Simulation summary

Task: estimate the DFT (LDA) result for hexagonal lanthanum oxysulfide.
Answer: unit-cell edge length a 3.987 Å and lattice constant c 6.823 Å
Measurements on it find a = 4.051, c = 6.943 Å (A-type rare earth oxide).

Q: What does DFT-HSE06 give for nickel tantalate (#136)?
A: The enthalpy of formation is -2.65 eV atom⁻¹.

Task: estimate the DFT-r2SCAN result for gamma′-Ni3Al (Pm-3m).
Answer: average volume per atom 11.0 Å3/atom

Task: estimate the DFT-PBEsol result for YGa (#63).
Answer: enthalpy of formation -0.70 eV atom⁻¹
As measured, it has a formation enthalpy of -140 kJ/mol (powder, high-temperature direct synthesis calorimetry).